[DFT-LDA] tetragonal Ru3Ir4 intermetallic in I4/mmm: theoretical energy gap = 0.00 eV
[GGA-PBEsol] hexagonal AlSb (aluminum antimonide) in P6_3/mmc: ρ_calc = 5.337 g/cm³, average nearest-neighbor distance = 2.851 Å, lattice parameter a = 4.094 Å, cell parameter along the c axis = 6.378 Å, shortest Al nearest-neighbor distance = 2.851 Å; vs observed: AlSb (F-43m): density 4218 kg/m³, or 4.218 g/cm³ (298 K)
[GGA-PBEsol] orthorhombic NiCuAl2 intermetallic in Cmme: density of electronic states g(E) within roughly 0.2 eV on either side of the Fermi level = 0.308 states/eV per atom
[SCAN] MgPbSe2 in I-42d (remark: doubtful: it includes the strain energy of another functional's geometry): E_f = -0.87 eV per atom
[EAM (force field)] Ni5Cu7 in P3m1: compression modulus = 154 GPa
[GGA-PBEsol] triclinic CuZn2P2O8 in P-1: E_f = -1.79 eV per atom
[PET-OMat-S (machine-learned potential)] tetragonal SrPdSe (strontium palladium selenide) in I4_1md: compression modulus = 59 GPa
[r2SCAN+SOC] monoclinic C8H8Br4 in P2_1/c, 0.5 GPa (remark: doubtful): conduction-band effective mass = 2.29 m₀
[DFT-LDA] orthorhombic Hf4TiW intermetallic in Amm2 (remark: doubtful: it includes the strain energy of another functional's geometry): E_f = 0.11 eV per atom
[GGA-PBEsol] orthorhombic SrCoAl2 intermetallic in Cmcm: mean atomic volume = 20.1 Å3/atom
[MACE-MPA-0 (machine-learned potential)] tetragonal In3PAs2 in P4/mmm: mean atomic volume = 23.1 Å3/atom
[GGA-PBEsol] orthorhombic KTe (potassium telluride) in Pbam: mean atomic volume = 34.2 Å3/atom; vs observed: KTe (P63/mmc): volume 42.70 Å³/atom (diffraction)